CaCu5-type YbNi5: calculated and measured properties

### Formation energy
| source | value | notes |
|---|---|---|
| r2SCAN meta-GGA | -0.202 eV/atom | calculated |
| experiment | -125.4 kJ/mol, or -0.2166 eV/atom | formation enthalpy |

### Lattice constant c
| source | value | notes |
|---|---|---|
| GGA-PBEsol | 3.883 Å | calculated |
| experiment | 3.959 Å | D2d |
| experiment | 3.965 Å | experimental value quoted from Buschow |

### Volume
| source | value | notes |
|---|---|---|
| r2SCAN meta-GGA | 13.14 Å³/atom | calculated |
| experiment | 13.37 Å³/atom | diffraction |
| experiment | 13.41 Å³/atom | diffraction |

### Net moment
| source | value | notes |
|---|---|---|
| r2SCAN meta-GGA | 0.462 μB/atom | calculated |
| experiment | 0.6 μB | saturation moment per atom, CaCu5 type, along c, saturation moment per rare earth ion, Ni non-magnetic |

### Density
| source | value | notes |
|---|---|---|
| r2SCAN meta-GGA | 9.83 g/cm³ | calculated |
| experiment | 9.65 g/cm³ | CaCu5 type, X-ray density from lattice constants |

### Lattice constant a
| source | value | notes |
|---|---|---|
| GGA-PBEsol | 4.804 Å | calculated |
| experiment | 4.847 Å | diffraction |
| experiment | 4.826 Å | diffraction |
| experiment | 4.841 Å | experimental value quoted from Buschow |
| experiment | 4.842 Å | D2d |